First-principles data

LaPd2Ga [R-3m] | HSE06 | elastic Debye temperature: 231.1 K
Na₂HgSnCl₆ [R3] | PBEsol | elastic Debye temperature: 161.8 K
Rb₃KTe₂ [P-4m2] | PBEsol | elastic Debye temperature: 124.7 K
Ag₂HgSiSSe₃ [Cm] | PBEsol | elastic Debye temperature: 176.9 K
Sr₂CuO₃ [Immm] | r2SCAN | elastic Debye temperature: 452.6 K; vs expt.: Debye temperature = 424 K (calorimetric, relaxation calorimetry)
LaNi₂Ga [R-3m] | PBEsol | elastic Debye temperature: 272.2 K
AgScSe₂ [I-42d] | PBEsol | elastic Debye temperature: 133.1 K
Hf₂ZrMoN₄ [Pmmm] | PBEsol | elastic Debye temperature: 497.0 K
MgBe3H4F4 [C2] | PET-MAD-S 1.6 (machine-learned potential) | elastic Debye temperature: 381.2 K
Li3SbSe2Te2 [Cmm2] | HISS | elastic Debye temperature: 117.2 K
TaB₂ [Pmmn] | r2SCAN | elastic Debye temperature: 595.3 K; vs expt.: TaB2 (P6/mmm): Debye temperature = 545 K
Li₂RaSiS₄ [I-42m] | PBEsol | elastic Debye temperature: 279.2 K